Computed values

formula	symmetry	case	lab value	functional	V/N [Å3/atom]
tetragonal Sc3Cu2Al	P4/mmm	-	-	r2SCAN+SOC	17.8
monoclinic Ba2V3O9	P2_1	-1% biaxial strain in the (001) plane	unstrained Ba2V3O9 (P21): volume 14.70 Å³/atom (diffraction)	r2SCAN+rVV10	14.3
cubic LiPtAl2	Fm-3m	-	volume 13.44 Å³/atom (diffraction)	PET-OMAD-S (machine-learned potential)	13.8
tetragonal Al2AsBi	I-42d	-	-	PET-MAD-S 1.6 (machine-learned potential)	27.2